| Compound | Symmetry | System | Theory | Remark | Result | observed |
|---|---|---|---|---|---|---|
| Ir<sub>2</sub>PtCu intermetallic | P4/mmm | - | rVV10 | - | V/N 14.6 Å³ per atom | - |
| VCrIr6 | P4/mmm | - | LDA | - | min. optical phonon freq. at Γ (imag. as negative) 108.5 cm^-1 | - |
| C<sub>8</sub>H<sub>6</sub>BrN<sub>3</sub>O<sub>2</sub> | P-1 | - | r2SCAN+D3(BJ) | - | cell length a 4.692 angstrom; unit-cell parameter b 9.510 angstrom; unit-cell parameter c 9.683 angstrom; mass per unit volume 1.990 g/cm^3; mean nearest-neighbour (NN) spacing 1.215 angstrom; largest N–ligand distance in the first coordination shell 1.432 angstrom | - |
| CCr<sub>2</sub>N<sub>4</sub>Ti<sub>2</sub>Zr | Imm2 | - | r2SCAN | - | cell length a 3.056 angstrom; unit-cell parameter b 4.319 angstrom; unit-cell parameter c 15.17 angstrom; mass per unit volume 5.954 g/cm^3; mean nearest-neighbour (NN) spacing 2.114 angstrom | - |
| Ca3AlN3 | Cmcm | - | SevenNet-l3i5 (machine-learned potential) | - | V/N 15.9 Å³ per atom | - |
| Al<sub>6</sub>SSe<sub>5</sub> | P3m1 | - | rev-vdW-DF2 | - | average electron effective mass 0.45 m_e | - |
| AgK<sub>5</sub>O<sub>2</sub>Te | P4/mmm | - | mBJ | - | average electron effective mass 0.77 m_e | - |
| CaAu<sub>4</sub>In<sub>2</sub> intermetallic | I4/mmm | -2% biaxial strain in the (100) plane | PET-OMat-S (machine-learned potential) | - | total energy per atom referenced to zero strain 4.959 meV atom⁻¹; average in-plane stress (tensile positive) -2.070 GPa | - |
| TiNbC (titanium niobium carbide) | R3m | - | SevenNet-l3i5 (machine-learned potential) | - | bulk modulus B 133 GPa | - |
| GaTaO<sub>4</sub> (gallium tantalum oxide) | P2<sub>1</sub>2<sub>1</sub>2 | - | HSE12 | - | theoretical energy band gap 4.92 eV | GaTaO4 (P2/c): band gap 4.61 eV (powder, diffuse reflectance) |
| RbNbS<sub>3</sub> (rubidium niobium sulfide) | Amm2 | - | PET-OMAD-S (machine-learned potential) | - | G<sub>VRH</sub> 19.33 GPa; Hill Young's modulus E<sub>H</sub> 50.47 GPa; ν<sub>VRH</sub> 0.305; longitudinal wave speed c<sub>L</sub> in a polycrystal 4.218 km/s; polycrystalline transverse sound velocity 2.233 km/s; Debye temperature from elastic constants 259.4 K | - |
| SnGaCl<sub>5</sub> (tin gallium chloride) | Immm | - | PBEsol | - | average electron effective mass 0.37 m_e | - |
| TiGa2 | Cmmm | +1.2% uniaxial strain along [010] | r2SCAN | - | largest Ti–ligand distance in the first coordination shell 3.089 angstrom; average lateral strain -0.281 % | - |
| NiPtBi<sub>3</sub> intermetallic | P2<sub>1</sub>/m | at 4 GPa | HSE06 | - | theoretical energy band gap 0.00 eV | - |
| Au2NiSn | P4/mmm | - | r2SCAN | without LO-TO splitting | maximum zone-center phonon frequency (no LO-TO splitting) 155 cm^-1 | - |
| MnFeCo<sub>3</sub>Ni<sub>3</sub> intermetallic | Cccm | -2% biaxial strain in the (001) plane | r2SCAN | - | near-Fermi-level density of states (DOS, window half-width ≈ 0.4 eV) 0.628 states/eV per atom; spin polarization ratio near the Fermi energy -52.81 %; largest local spin magnetic moment μ<sub>spin</sub> 3.495 μB; total energy per atom referenced to zero strain 6.514 meV atom⁻¹; average in-plane stress (tensile positive) -5.138 GPa | - |
| Mn3Fe3PtCo | P4mm | - | PBEsol | doubtful | magnetic moment 0.71 μ_B/atom | - |
| Ag<sub>2</sub>GeMgSe<sub>4</sub> | P1 | - | PET-MAD-S 1.6 (machine-learned potential) | - | V/N 25.9 Å³ per atom | - |
| ordered Ba<sub>2.5</sub>Sr<sub>1.5</sub>CaZn | Imm2 | - | HSE06 | doubtful: it includes the strain energy of another functional's geometry | enthalpy of formation -0.04 eV/atom | - |
| Hf<sub>2</sub>TaMn<sub>3</sub> intermetallic | R-3m | - | r2SCAN+SOC | - | near-Fermi-level density of states (DOS, window half-width ≈ 0.2 eV) 0.718 states/eV per atom; largest local spin magnetic moment μ<sub>spin</sub> 2.359 μB; magnitude of the largest atomic orbital magnetic moment 0.064 μB | - |
| ZrGe (zirconium germanide) | P6<sub>3</sub>/mmc | started as NiAs type | SOGGA | - | V/N 20.6 Å³ per atom | - |
| CsHgAlF6 | P312 | - | HSE06 | - | theoretical energy band gap 5.27 eV | - |
| PdAu6Al | P4/mmm | - | MACE-MPA-0 (machine-learned potential) | - | C<sub>44</sub> 27.58 GPa; max. Γ phonon freq. (computed cell) 170.1 cm^-1; ν<sub>VRH</sub> 0.429; longitudinal wave speed c<sub>L</sub> in a polycrystal 3.191 km/s; polycrystalline transverse sound velocity 1.126 km/s; Debye temperature from elastic constants 147.4 K | - |
| Si2CGe | C2/m | - | HSE06 | - | average electron speed at the Fermi level 9.360 10⁵ m/s | - |